L12 FePt3 [Pm-3m] by TPSS (remark: not the ground state) -> magnetic moment per atom 1.09 μB/atom; vs expt.: Fe0.25Pt0.75 (alloy, Fm-3m): saturation moment per atom 0.94 μB (4.2 K, magnetization)